Calculated properties

formula  space group  case  method  remark  result  experiment
chalcopyrite silver gallium telluride  -  As replacing Te, x_As = 6.25%  HSE06  -  calculated largest gap near EF 1.071 eV; calculated electronic gap between occupied and empty levels 0.000 eV  undoped AgGaTe2 (I-42d): band gap 1.32 eV
orthorhombic beryllium silicon nitride  -  As replacing N (site 2 of 2), sublattice concentration 1/32  PBEsol  doubtful: the cell isn't fully relaxed  calculated largest gap near EF 3.611 eV; calculated electronic gap between occupied and empty levels 3.611 eV  -
LiCa4B3N6  Im-3m  -  GW (G₀W₀@r2SCAN)  -  calculated largest gap near EF 3.741 eV; calculated electronic gap between occupied and empty levels 3.741 eV  -
thortveitite-type In2Ge2O7  C2/m  Si substituting for Ge, 16.7% Si  HSE06  -  calculated largest gap near EF 4.019 eV; calculated electronic gap between occupied and empty levels 4.019 eV  undoped In2Ge2O7 (C2/m): band gap 4.43 eV
SrSc2TiO6  Pmn21  neutral O vacancy (site 1 of 4), calculated in a cell of 40 atoms  SOGGA  -  calculated largest gap near EF 2.465 eV; calculated electronic gap between occupied and empty levels 0.578 eV  -
Ga8P5As3  P1  Sb replacing As (site 3 of 3), sublattice concentration 1/6  revM06  -  calculated largest gap near EF 3.188 eV; calculated electronic gap between occupied and empty levels 3.188 eV  -
Mg2HfO4  Fd-3m  N substituting for O, 3.12% N  RS-DDH  doubtful: the cells may be in different spin or electronic states, so their differences needn't come from the stated change  calculated largest gap near EF 3.255 eV; calculated electronic gap between occupied and empty levels 3.255 eV  -
Mg6CdZnO8  C2/m  neutral O vacancy (site 3 of 4), calculated in a cell of 32 atoms  HSE06  -  calculated largest gap near EF 2.827 eV; calculated electronic gap between occupied and empty levels 2.827 eV  -
alpha-silicon nitride  -  -  HISS  -  calculated largest gap near EF 7.002 eV; calculated electronic gap between occupied and empty levels 7.002 eV  optical gap 5.6 eV (powder, diffuse reflectance edge)
K7TaAs4  Pmn21  neutral K vacancy (9-fold site), calculated in a cell of 24 atoms  HSE12  doubtful: the k-mesh, or the interpolation on it, may be too coarse  calculated largest gap near EF 1.339 eV  undoped K7TaAs4 (Pmn21): band gap 1.8 eV
In2SnBr2I2  P-1  neutral antisite Br on the I sublattice, calculated in a cell of 35 atoms  HSE06  -  calculated largest gap near EF 1.666 eV; calculated electronic gap between occupied and empty levels 1.666 eV  -
beta-tellurium trioxide  -  Si replacing Te, sublattice concentration 1/8  HSE06  -  calculated largest gap near EF 1.598 eV; calculated electronic gap between occupied and empty levels 0.707 eV; M_tot per cell 2 μ_B; maximum spin magnetic moment on a single atom 0.296 μ_B  undoped TeO3 (VF3-type rhombohedral (phase I, beta-TeO3), R-3c): band gap 3.25 eV (powder)
Li2CoGeS4  Pc  P replacing S (site 1 of 4), sublattice concentration 1/16  HSE06  -  calculated largest gap near EF 1.476 eV; calculated electronic gap between occupied and empty levels 1.476 eV; M_tot per cell 13 μ_B; maximum spin magnetic moment on a single atom 2.587 μ_B  -
Y2I2Cl  C2/m  Zr replacing Y (next to 1 Cl), sublattice concentration 1/12  HSE06+D3(BJ)  -  calculated largest gap near EF 1.006 eV; calculated electronic gap between occupied and empty levels 1.006 eV; M_tot per cell 1 μ_B; maximum spin magnetic moment on a single atom 0.577 μ_B  -
MgCuVO4  Cmcm  S substituting for O (4-fold site), 1 in 16  GW (G₀W₀@r2SCAN)  -  calculated largest gap near EF 2.407 eV; calculated electronic gap between occupied and empty levels 2.407 eV  -
double perovskite MgLa2GeO6  -  Te replacing Mg, sublattice concentration 1/4  DD-r2SCANH  -  calculated largest gap near EF 3.692 eV; calculated electronic gap between occupied and empty levels 3.692 eV  -
In3Ga4AlSb8  Cm  -  PBE0  -  calculated largest gap near EF 0.888 eV; calculated electronic gap between occupied and empty levels 0.888 eV  -
Zn7SeTe6  R3m  neutral Te vacancy (site 5 of 6), calculated in a cell of 42 atoms  HSE06  -  calculated largest gap near EF 1.601 eV; calculated electronic gap between occupied and empty levels 1.601 eV  -
HgIn2Se2Te2  C2  Zn substituting for In (site 1 of 2), 1 in 10  HSE06  -  calculated largest gap near EF 1.184 eV; calculated electronic gap between occupied and empty levels 0.000 eV  -
M'-YTaO4  P2/c  Sn substituting for Ta, 1 in 4  AM05  -  calculated largest gap near EF 4.083 eV; calculated electronic gap between occupied and empty levels 0.000 eV  YTaO4 (P2/c): optical gap 5.1 eV (at an unstated temperature, from absorption and luminescence, on a powder)
Cs2NaFeBr6  I4/mmm  -  AM05+U  not the ground state  calculated largest gap near EF 1.118 eV; calculated electronic gap between occupied and empty levels 1.118 eV  -
SiP2  -  S substituting for P (site 2 of 4) in a sheet, 1 in 32  HSE06  -  calculated largest gap near EF 1.943 eV; calculated electronic gap between occupied and empty levels 0.000 eV  -
Te4O9  R-3  Zr substituting for Te (6-fold site), 1 in 8  HSE06  -  calculated largest gap near EF 2.865 eV; calculated electronic gap between occupied and empty levels 0.000 eV; M_tot per cell 2 μ_B; maximum spin magnetic moment on a single atom 0.148 μ_B  -
Ba6Ni5O15  R32  neutral Ba vacancy (8-fold site), calculated in a cell of 26 atoms  CAM-B3LYP  -  calculated largest gap near EF 4.911 eV; calculated electronic gap between occupied and empty levels 4.911 eV; M_tot per cell 2 μ_B; maximum spin magnetic moment on a single atom 1.220 μ_B  -
alpha-uranium oxytetrafluoride  -  neutral O vacancy, calculated in a cell of 36 atoms  HSE06  doubtful  calculated largest gap near EF 2.545 eV  -
Zn7S3Te4  Imm2  neutral S vacancy (site 2 of 2), calculated in a cell of 28 atoms  SCAN0  -  calculated largest gap near EF 2.471 eV; calculated electronic gap between occupied and empty levels 2.471 eV  -
NaCoNi2O6  C2/m  -  r2SCAN50  -  calculated largest gap near EF 6.554 eV; calculated electronic gap between occupied and empty levels 6.554 eV  -
CdZnSeTe  I212121  -  LDA  -  calculated largest gap near EF 0.466 eV; calculated electronic gap between occupied and empty levels 0.466 eV  -
LuVO4 (lutetium orthovanadate)  C2/c  Pd replacing Lu, sublattice concentration 1/4  r2SCAN  doubtful  calculated largest gap near EF 0.865 eV  undoped LuVO4 (I41/amd): band gap 3.79 eV (normal-incidence reflectance maximum)
W2Se3Te  P2/m  -  LDA  -  calculated largest gap near EF 0.815 eV; calculated electronic gap between occupied and empty levels 0.815 eV  -
Ag2CdSiSe4  I-42m  -  HSE06  -  calculated largest gap near EF 1.384 eV; calculated electronic gap between occupied and empty levels 1.384 eV  -
Rb12In11GeAs12  Cm  -  HSE06  -  calculated largest gap near EF 0.446 eV; calculated electronic gap between occupied and empty levels 0.000 eV  -